Calculations on the (11-20) surface of ZrTiC2 [R-3m] (4.8 Å film) with PBEsol yield a WF of 3.7 eV.
Calculations on the (10-10) facet of Ti2HfN3 [No. 164] (10.7 Å film) with PBE yield a WF of 4.0 eV.
Calculations on a 2D sheet of WTe2 [No. 31] (1 layer) with LDA yield a WF of 4.6 eV. When WTe2 (Pmn21) is measured, the work function is 4.9 eV ((001) face, laser ARPES).
Calculations on the (010) facet of NbZr2CN2 [No. 44] (6.8 Å film) with r2SCAN yield a WF of 2.7 eV.
With PBE, we obtain for the (110) facet of half-Heusler NiTiSi (5.9 Å film) a WF of 4.2 eV.
Calculations on a (110)-oriented film of AlSb (about 13 Å thick, with N for the outermost Sb) with PBEsol yield a WF of 4.7 eV.
With PBE, we obtain for the (111) surface of K [Im-3m] (16.8 Å film) (remark: doubtful: the k-mesh, or the interpolation on it, may be too coarse) a WF of 2.2 eV. As measured, K (Im-3m) has a work function of 2.15 eV (mean of several measurements).
Calculations on the (10-11) facet of hcp Rh (6.2 Å film) with PBEsol yield a WF of 5.2 eV. As measured, Rh (Fm-3m) has a work function of 4.98 eV (thermionic emission).
With PBEsol, we obtain for the (100) facet of FeNi3 [No. 139] (5.2 Å film) a WF of 4.9 eV.
Calculations on the (001) facet of Pb [No. 225] (7.4 Å film) with PW91 yield a WF of 3.8 eV. In experiments on Pb (Fm-3m), the work function is 4.02 eV (mean of literature values).
Calculations on the (010) facet of In2Mg [No. 12] (6.5 Å film) with r²SCAN+D3(BJ) yield a WF of 4.1 eV.
Calculations on the (100) surface of ScBSe3 [I-4m2] (7.2 Å film) with PBEsol yield a WF of 5.6 eV.
Calculations on the (110) facet of Hf6C5 [No. 12] (14.1 Å film) with PBEsol yield a WF of 2.4 eV.
With PBE, we obtain for the (0001) surface of C40 TaSi2 [P6222] (10.9 Å film) a WF of 4.3 eV. As measured, TaSi2 (P6222) has a work function of 4.71 eV (298 K).
With PBE, we obtain for the (100) facet of Nb2CN [No. 44] (7.5 Å film) a WF of 4.0 eV.
With PBEsol, we obtain for the (001) facet of B20 NiSi [No. 198] (8.9 Å film) a WF of 4.8 eV. As measured, NiSi (Pnma) has a work function of 4.82 eV.
With PBE+D3(BJ), we obtain for the (101) facet of CuO [No. 131] (5.1 Å film) a WF of 5.6 eV. In experiments on CuO (C2/c), the work function is 5.34 eV (photoemission).
With revPBE, we obtain for the (100) facet of orthorhombic CuSe2 (7.6 Å film) a WF of 4.7 eV.
With LDA, we obtain for a (110)-oriented film of Al2NiRu (about 10 Å thick) a WF of 5.1 eV.
With PBE, we obtain for the (0001) facet of hcp Mn (8.0 Å film) (remark: doubtful) a WF of 5.0 eV. Measurements on Mn (I-43m) find a work function of 3.76 eV (photoelectric).
With PBE, we obtain for the (110) surface of Ti4CN3 [P4/mmm] (4.3 Å film) a WF of 2.9 eV.
With PBE, we obtain for the (11-20) facet of Zr2Hf2N3 [No. 160] (8.1 Å film) a WF of 3.3 eV.
Calculations on tellurium-site antimony (next to 1 Ti and 2 V) in a sheet of VTiTe4 (1 in 24) with r2SCAN yield a WF of 4.9 eV.
Calculations on a neutral molybdenum vacancy in a sheet of MoSe2 (under -1% of biaxial strain in its plane, 36-atom cell) with PBE yield a WF of 4.9 eV.